First-principles data

| compound | symmetry | case | method | remark | result | expt. |
|---|---|---|---|---|---|---|
| CsLiTaNbO6 | #160 | - | r2SCAN | - | formation energy -2.6 eV per atom | - |
| CdHgPCl | #25 | +1.2% equibiaxial strain in (010) | PBE | - | lattice constant a 4.490 Å; lattice constant b 4.575 Å; lattice constant c 5.869 Å; density 5.226 g/cm³; mean distance to the nearest neighbour 2.542 Å; shortest distance from Hg to its first shell of neighbours 2.440 Å | - |
| Ge2Bi2Te5 | Cm | +2.25% uniaxial strain along [100] | LDA | - | calculated band gap 0.2 eV | - |
| In3Al3N2As4 | #156 | 0.5 GPa | optB88-vdW | - | density of states within about 0.4 eV of the Fermi level 0.110 states/eV per atom | - |
| ZnSe | - | -2.25% equibiaxial strain in (110) | PBEsol | doubtful | static dielectric constant 10 | unstrained ZnSe (F-43m): static permittivity 8.66 |
| RuCo2PtSi8 | #160 | - | PET-OMat-S (machine-learned potential) | - | elastic constant C44 50.70 GPa | - |
| cubic LiI | - | -2% equibiaxial strain in (001) | PBEsol | - | lowest optical phonon at the zone centre (negative if imaginary) 128.6 cm⁻¹; mean electronic relative permittivity 4.431; long-wavelength refractive index (mean over directions) 2.105; birefringence (extraordinary less ordinary index) 0.007 | unstrained LiI (Fm-3m): electronic permittivity 3.8 (tabulated), refractive index 1.96 (298 K, Eu-activated) |
| InScAl2N4 | #8 | - | PBEsol | - | density 4.461 g/cm³; mean distance to the nearest neighbour 1.944 Å; lattice constant a 12.17 Å; lattice constant b 3.295 Å; lattice constant c 5.652 Å; β of the conventional cell 117.6 ° | - |
| defect chalcopyrite ZnGa2S4 | - | - | PBEsol | without LO-TO splitting | highest zone-center phonon 362 cm⁻¹ | - |
| Mg2AuCd | #225 | - | SevenNet-0 (machine-learned potential) | - | shear modulus (Hill average) 7.55 GPa; Young's modulus (Hill average) 21.81 GPa; elastic constant C11 65.40 GPa; elastic constant C12 63.29 GPa; elastic constant C44 20.40 GPa; Poisson's ratio (Hill average) 0.443 | - |
| Pb2GaNbO6 | #123 | -0.5% equibiaxial strain in (100) | PBE | doubtful | electron effective mass 0.41 electron masses | - |
| NbN | Fm-3m | - | r2SCAN | doubtful | density of states within about 0.2 eV of the Fermi level 0.435 states/eV per atom | - |
| Mg3SSe2 | #164 | - | PET-MAD-S 1.6 (machine-learned potential) | - | volume 20 Å³ per atom | - |
| LiAgNb2O6 | #146 | - | HSE06@PBE | - | calculated band gap 4.5 eV | - |
| In3GaS4 | - | sheet, +1% biaxial strain in its plane | r2SCAN | doubtful | ionization energy 6.6 eV | - |
| HfPtS2Se2 | #6 | shear strain of +4.5% between the [010] and [100] directions | PET-OMat-S+D3(BJ) (machine-learned potential) | - | energy relative to the unstrained cell 2.269 meV/atom; shear stress 0.738 GPa | - |